{"compound": "ZnInAlS4", "space_group": "P3m1, trigonal", "system": "treated as non-magnetic", "method": "r²SCAN", "bulk modulus B0 [GPa]": 47}
{"compound": "Ti4SiC2", "space_group": "Cmcm, orthorhombic", "system": "(131) face", "method": "r²SCAN", "E_surf [J/m²]": 2.27}
{"compound": "Cd3MnS4", "space_group": "P-43m, cubic", "system": "(100) face", "method": "r²SCAN", "E_surf [J/m²]": 0.64}
{"compound": "AgVP2S6", "space_group": "P1, triclinic", "method": "DFT (HSE06)", "Eg (HSE06 starting point for G₀W₀) [eV]": 1.72}
{"compound": "CaPb3Se4", "space_group": "Cmmm, orthorhombic", "system": "(130) face", "method": "r²SCAN+rVV10", "E_surf [J/m²]": 0.51}
{"compound": "magnesite (MgCO3)", "space_group": "R-3c, rhombohedral", "method": "AFQMC on the volume (with the RPA's size correction)", "AFQMC bulk modulus [GPa]": 116.3, "volume from auxiliary-field quantum Monte Carlo [Å3/atom]": 9.29, "AFQMC volume correction [%]": 0.1, "experimental value": "bulk modulus 114 GPa (Voigt-Reuss-Hill average of ultrasonic constants), volume 9.32 Å³/atom (diffraction)"}
{"compound": "Mg3Ru2", "space_group": "P4132, cubic", "system": "(211) face", "method": "r²SCAN", "WF [eV]": 3.76}
{"compound": "CaMg2As2", "space_group": "P-3m1, trigonal", "method": "r²SCAN", "bulk modulus B0 [GPa]": 55}
{"compound": "CdMnS2", "space_group": "P3m1", "system": "(10-10) surface", "method": "r²SCAN", "E_surf [J/m²]": 0.49}
{"compound": "MnNi6As", "space_group": "P4/mmm", "method": "r²SCAN", "highest magnetic moment on any atom [μ_B]": 3.57, "μ_0M_s [T]": 0.91, "abs(P(EF)) [%]": 25, "lowest energy among non-FM spin configurations, referenced to FM [meV per magnetic atom]": 33}
{"compound": "cubic perovskite BaMoO3", "space_group": "Pm-3m, cubic", "method": "r²SCAN+DMFT at 600 K", "minimum of the magnetic-ion character at the VBM and at the CBM (DMFT, 0 if gapless or if the gap is set by a wide band) [%]": 0.00}
{"compound": "BiCo3O8", "space_group": "P41", "method": "r²SCAN+U", "mass per unit volume [g/cm3]": 6.10, "decomposition energy (negative if stable) [meV/atom]": 189}
{"compound": "Li2MnH4", "space_group": "Cmmm, orthorhombic", "method": "HSE", "computed smallest direct band-gap energy Eg,dir [eV]": 2.18}
{"compound": "Sr2IrO5", "space_group": "Pna21, orthorhombic", "method": "r²SCAN+rVV10", "highest magnetic moment on any atom [μ_B]": 1.04, "μ_0M_s [T]": 0.00, "lowest energy among non-FM spin configurations, referenced to FM [meV per magnetic atom]": -36}
{"compound": "MgNiSnO4", "space_group": "Imma, orthorhombic", "method": "r²SCAN", "highest magnetic moment on any atom [μ_B]": 1.65, "μ_0M_s [T]": 0.00, "lowest energy among non-FM spin configurations, referenced to FM [meV per magnetic atom]": -7}
{"compound": "AgAl4", "space_group": "R-3m, rhombohedral", "method": "r²SCAN", "cell volume per atom [Å3/atom]": 16.2}
{"compound": "orthorhombic Ba2SiO4", "space_group": "Pnma, orthorhombic", "method": "r²SCAN", "formation energy per atom [eV per atom]": -3.26, "experimental value": "formation enthalpy -2284.9 kJ/mol (298 K)"}
{"compound": "AuSc3O6", "space_group": "Pbca", "method": "HSE", "computed smallest direct band-gap energy Eg,dir [eV]": 2.58}
{"compound": "Sc3Cu2Ga", "space_group": "P-3m1", "system": "(0001) surface", "method": "r²SCAN", "E_surf [J/m²]": 1.43}
{"compound": "ordered In0.5Ga0.5Se0.5S0.5", "space_group": "P-3m1, trigonal", "method": "HSE", "computed Eg [eV]": 2.08}
{"compound": "Sr3AlAs3", "space_group": "Cmce, orthorhombic", "method": "HSE", "cell volume per atom [Å3/atom]": 28.8, "experimental value": "volume 28.48 Å³/atom (200 K, diffraction)"}
{"compound": "Mo3Mn3B4", "space_group": "Amm2, orthorhombic", "method": "r²SCAN", "bulk modulus B0 [GPa]": 250}
{"compound": "CuCdF4", "space_group": "I4/mcm, tetragonal", "method": "r²SCAN+U", "highest magnetic moment on any atom [μ_B]": 0.79, "μ_0M_s [T]": 0.00, "lowest energy among non-FM spin configurations, referenced to FM [meV per magnetic atom]": -1}
{"compound": "NaBa2Al2H11", "space_group": "I4/mmm", "method": "r²SCAN", "bulk modulus B0 [GPa]": 30}